RuSn$_8$ (space group P-62m) was studied in MACE-MPA-0 (machine-learned potential), where its C$_{44}$ equals 17.12 GPa, its ν$_{VRH}$ equals 0.424, its aggregate compressional wave velocity V$_P$ equals 3.019 km/s, its transverse wave speed c$_T$ in a polycrystalline solid equals 1.095 km/s and its Debye temperature derived from elastic moduli equals 125.6 K. Within PBEsol, Cu2ZnSnS4 (space group I-42m) is found to have a C$_{44}$ of 41.73 GPa, a ν$_{VRH}$ of 0.331, an aggregate compressional wave velocity V$_P$ of 5.054 km/s, a transverse wave speed c$_T$ in a polycrystalline solid of 2.539 km/s and a Debye temperature derived from elastic moduli of 315.3 K. In the lab, Cu2ZnSnS4 (I-4) shows a Debye temperature of 294 K (polycrystal, calorimetric, relaxation calorimetry). Within PET-OMat-S (machine-learned potential), Hf3ZrBi2P2 (space group P3m1) is found to have a C$_{44}$ of 81.92 GPa and a ν$_{VRH}$ of 0.296. Within r2SCAN, Mn$_3$Ge$_2$ (space group R-3m) (remark: doubtful) is found to have a C$_{44}$ of 61.96 GPa, a ν$_{VRH}$ of 0.252, an aggregate compressional wave velocity V$_P$ of 5.497 km/s, a transverse wave speed c$_T$ in a polycrystalline solid of 3.163 km/s and a Debye temperature derived from elastic moduli of 425.7 K. Within PET-MAD-S 1.6 (machine-learned potential), Ba$_2$La$_4$As$_3$N$_2$ (space group I4/mmm) is found to have a C$_{44}$ of 16.95 GPa, a ν$_{VRH}$ of 0.326, an aggregate compressional wave velocity V$_P$ of 4.059 km/s, a transverse wave speed c$_T$ in a polycrystalline solid of 2.061 km/s and a Debye temperature derived from elastic moduli of 225.9 K. Within SevenNet-l3i5 (machine-learned potential), Sc$_3$PdSn$_2$ (space group P4/mmm) is found to have a C$_{44}$ of 11.71 GPa, a ν$_{VRH}$ of 0.412, an aggregate compressional wave velocity V$_P$ of 3.866 km/s, a transverse wave speed c$_T$ in a polycrystalline solid of 1.498 km/s and a Debye temperature derived from elastic moduli of 181.8 K. Within SevenNet-l3i5+D3(BJ) (machine-learned potential), BaSr$_4$Au$_2$O$_8$ (space group I4/mmm) is found to have a C$_{44}$ of 19.95 GPa, a highest Gamma-point phonon wavenumber of the calculated cell of 562.5 cm-1, an enthalpy of mixing ΔH$_{mix}$ from the I4/mmm end members Ba$_5$Au$_2$O$_8$ and Sr$_5$Au$_2$O$_8$ of -3.109 meV atom⁻¹, a ν$_{VRH}$ of 0.331, an aggregate compressional wave velocity V$_P$ of 4.296 km/s and a transverse wave speed c$_T$ in a polycrystalline solid of 2.160 km/s. Within EAM (force field), TiTaCo$_2$ (space group P4/mmm) is found to have a C$_{44}$ of 106.9 GPa, a ν$_{VRH}$ of 0.359, an aggregate compressional wave velocity V$_P$ of 4.472 km/s, a transverse wave speed c$_T$ in a polycrystalline solid of 2.099 km/s and a Debye temperature derived from elastic moduli of 291.7 K. Within PET-OMAD-S (machine-learned potential), CdGa$_4$Bi$_4$S (space group R3m) is found to have a C$_{44}$ of 14.30 GPa, a ν$_{VRH}$ of 0.326, an aggregate compressional wave velocity V$_P$ of 3.054 km/s, a transverse wave speed c$_T$ in a polycrystalline solid of 1.550 km/s and a Debye temperature derived from elastic moduli of 166.0 K. Pt2PdNi6 (space group P42/mnm) was studied in EAM (force field), where its C$_{44}$ equals 89.51 GPa, its ν$_{VRH}$ equals 0.357, its aggregate compressional wave velocity V$_P$ equals 4.631 km/s, its transverse wave speed c$_T$ in a polycrystalline solid equals 2.184 km/s and its Debye temperature derived from elastic moduli equals 320.0 K. Within SevenNet-l3i5 (machine-learned potential), Rh$_2$Co$_3$ (space group R-3m) is found to have a C$_{44}$ of 80.03 GPa, a ν$_{VRH}$ of 0.317, an aggregate compressional wave velocity V$_P$ of 5.715 km/s, a transverse wave speed c$_T$ in a polycrystalline solid of 2.959 km/s and a Debye temperature derived from elastic moduli of 428.3 K. Within MACE-MPA-0 (machine-learned potential), Ta2MoMn (space group P4/mmm) is found to have a C$_{44}$ of 76.80 GPa, a ν$_{VRH}$ of 0.344, an aggregate compressional wave velocity V$_P$ of 5.529 km/s, a transverse wave speed c$_T$ in a polycrystalline solid of 2.697 km/s and a Debye temperature derived from elastic moduli of 359.5 K. IrNiO$_4$ (space group I4$_1$md) was studied in r2SCAN (remark: doubtful), where its C$_{44}$ equals 91.27 GPa, its ν$_{VRH}$ equals 0.318, its aggregate compressional wave velocity V$_P$ equals 6.317 km/s, its transverse wave speed c$_T$ in a polycrystalline solid equals 3.266 km/s and its Debye temperature derived from elastic moduli equals 507.0 K. Ag2Cu5Al5 (space group P3m1) was studied in PET-OMat-S (machine-learned potential), where its C$_{44}$ equals 25.80 GPa and its ν$_{VRH}$ equals 0.369. Within MACE-MPA-0 (machine-learned potential), Mg2PtSn (space group P4/mmm) is found to have a C$_{44}$ of 16.19 GPa, a ν$_{VRH}$ of 0.355, an aggregate compressional wave velocity V$_P$ of 3.345 km/s, a transverse wave speed c$_T$ in a polycrystalline solid of 1.584 km/s and a Debye temperature derived from elastic moduli of 196.9 K. SrGeF$_6$ (space group R-3m) was studied in PET-MAD-S 1.6 (machine-learned potential), where its C$_{44}$ equals 27.59 GPa, its ν$_{VRH}$ equals 0.327, its aggregate compressional wave velocity V$_P$ equals 4.690 km/s, its transverse wave speed c$_T$ in a polycrystalline solid equals 2.378 km/s and its Debye temperature derived from elastic moduli equals 342.8 K.